C6H14Cl2N2O2Pt (Pc): calculated and measured properties

Volume
- calculated, r²SCAN+rVV10: 9.89 Å³/atom
- lab: 10.52 Å³/atom (100 K, diffraction)